Calculated properties

Zr3NbTi4Si8 (Pmm2) by DFT (PBEsol) (remark: doubtful: it includes the strain energy of another functional's geometry) -> formation energy -0.58 eV/atom
CrZr4NbN6 (P-3m1) by PET-OMat-S (machine-learned potential) -> formation energy -1.43 eV/atom
ordered Ga0.5Al0.5N (F-43m) by r2SCAN meta-GGA (remark: doubtful: it includes the strain energy of another functional's geometry) -> formation energy -1.09 eV/atom
Nb2CSi (R-3m) by DFT (PBE) (remark: doubtful: it includes the strain energy of another functional's geometry) -> formation energy -0.42 eV/atom
CaAl2ZrO6 (R32) by r2SCAN meta-GGA (remark: doubtful: it includes the strain energy of another functional's geometry) -> formation energy -3.40 eV/atom
TlInSe3 (R3m) by PBE+D3(BJ) -> formation energy -0.30 eV/atom
ordered Sn0.5Ge0.5O2 (R-3m) by MACE-MPA-0 (machine-learned potential) -> formation energy -1.51 eV/atom
CuO (Fm-3m) by WC (remark: doubtful: it includes the strain energy of another functional's geometry) -> formation energy -0.45 eV/atom [lab value: CuO (tenorite, C2/c): formation enthalpy -157.3 kJ/mol (298 K)]
strontium dihydride (SrH2) (Fm-3m) by DFT (PBEsol) -> formation energy -0.55 eV/atom [lab value: SrH2 (Pnma): formation enthalpy -180 kJ/mol (at 298 K)]
ordered Ta0.25Nb0.75Co2 (P-4m2) by MACE-MPA-0 (machine-learned potential) -> formation energy -0.18 eV/atom
HfMn4Al8 (I4/mmm) by BLYP -> formation energy -0.34 eV/atom
HfMoC (Pnma) by DFT (PBEsol) -> formation energy -0.45 eV/atom